Simulation summary

With HSE06+D3, we obtain for fluorite-type SrCl2 (space group Fm-3m) a calculated band gap of 6.75 eV. As measured, SrCl2 (Fm-3m) has a band gap of 7.5 eV (Cl K and L2).